formula & space group & system & method & remark & result & experimental value \\
\hline
Al2Se5 & I4/m & +1% biaxial strain in the (001) plane & r²SCAN & - & computed Eg^dir 2.103 eV & - \\
BiCoS & Pmn21, no. 31 & biaxially strained by +0.75% in the (010) plane & HSE & doubtful & computed Eg^dir 0.588 eV & - \\
Sc4S3O4 & Amm2 & - & optB88-vdW & - & computed Eg^dir 1.640 eV & - \\
MgBe2Zn2Te5 & R3m & - & HSE & - & computed Eg^dir 2.803 eV & - \\
Al2Ga2In3P7 & I-4m2, no. 119 & - & GGA-PBEsol & - & computed Eg^dir 1.253 eV & - \\
GaKTl2F6 & Fm-3m, no. 225 & - & r²SCAN & - & computed Eg^dir 5.048 eV & - \\
CuInGa4S8 & P-42m & on the lattice of CuInGa4Se8 & HSE & - & computed Eg^dir 1.610 eV & - \\
ZrHfSe4 & C2/m, no. 12 & - & rVV10 & - & computed Eg^dir 0.301 eV & - \\
NbHfAgO5 & C2/c, no. 15 & same cell size and shape as AgHfVO5 & evGW@r²SCAN & - & computed Eg^dir 4.371 eV & - \\
NbLaS4 & P2/c, no. 13 & - & r²SCAN & - & computed Eg^dir 1.363 eV & - \\
In3AlP3Sb & Pmm2 & +3% biaxial strain in the (100) plane & r²SCAN50 & - & computed Eg^dir 2.963 eV; ΔE vs. the undeformed cell 21.43 meV atom⁻¹; average in-plane stress (tensile positive) 4.342 GPa & - \\
K4H2ClBr & P2/m, no. 10 & - & HSE & - & computed Eg^dir 4.721 eV & - \\
Hf2BiNaO6 & Imm2, no. 44 & +2% uniaxial deformation along [001], cell otherwise fixed & evGW0@PBEsol & - & computed Eg^dir 4.892 eV & - \\
MgZnSe2 & R-3m & - & ωB97X & - & computed Eg^dir 5.838 eV & - \\
RaCaPd2O6 & P3m1 & - & r²SCAN+D3(BJ) & - & computed Eg^dir 1.958 eV & - \\
SnSi7 & P-4m2, no. 115 & biaxially strained by -1% in the (001) plane & TPSS & - & computed Eg^dir 0.410 eV & - \\
Ca2Nb2O7 & Cmc21 & - & HSE & - & computed Eg^dir 4.775 eV & - \\
h-BN & P63/mmc & +2.4% biaxial strain in the (0001) plane, other dimensions held & rev-vdW-DF2 & - & computed Eg^dir 4.383 eV & BN (hexagonal (h-BN), P63/mmc): smallest direct gap = 6.4 eV (film, 300 K, photocurrent spectroscopy) \\
AlZnAsSe & R3m, no. 160 & biaxially strained by -1% in the (0001) plane & GW (G0W0 from r²SCAN) & - & computed Eg^dir 2.717 eV & - \\
BaPtS6 & P-1 & - & evGW@r²SCAN & - & computed Eg^dir 3.243 eV & - \\
SnGeSi6 & R3m, no. 160 & - & TASK & - & computed Eg^dir 0.607 eV & - \\
Th2NiMgN4 & Pmm2, no. 25 & +1.5% shear, axes [001] and [100] & HSE12s & doubtful & computed Eg^dir 1.743 eV & - \\
SnSi6C7 & R3m, no. 160 & - & r²SCAN & - & computed Eg^dir 2.827 eV & - \\
Mg8SeSTe6 & Pm, no. 6 & +2% uniaxial deformation along [010], cell otherwise fixed & HSE & - & computed Eg^dir 3.202 eV; ΔE vs. the undeformed cell 2.332 meV atom⁻¹; uniaxial stress (tension positive) 1.185 GPa & - \\
SrCO3 & Ama2 & - & HSE & - & computed Eg^dir 6.617 eV & - \\
AuBr & Cmme, no. 67 & - & rev-vdW-DF2 & - & computed Eg^dir 1.524 eV & - \\
PbAg2SrCl6 & R-3, no. 148 & +1.5% uniaxial deformation along [1-100], cell otherwise fixed & MN12-SX & - & computed Eg^dir 4.750 eV & - \\
AlIn4P5 & I-4, no. 82 & - & GW (G0W0 from HSE06) & - & computed Eg^dir 2.000 eV & Al0.2In0.8P (P63mc): band gap = 1.8 eV (nanostructure, 300 K, broad cathodoluminescence peak assigned to the shell) \\
SrGeSeO6 & P312, no. 149 & same cell size and shape as SrGeTeO6 & evGW0@r²SCAN & - & computed Eg^dir 5.179 eV & - \\
brookite TiO2 & - & uniaxial strain ε = -1.6% along [001] & GGA-PBEsol & - & computed Eg^dir 2.333 eV & unstrained TiO2 (brookite, Pbca): band gap = 3.2 eV \\
Na2CaSiSe4 & I-42m & - & HSE & - & computed Eg^dir 3.103 eV & - \\
SiSSe & Ima2, no. 46 & biaxially strained by +1% in the (010) plane & r²SCAN+D3(BJ) & - & computed Eg^dir 2.846 eV & - \\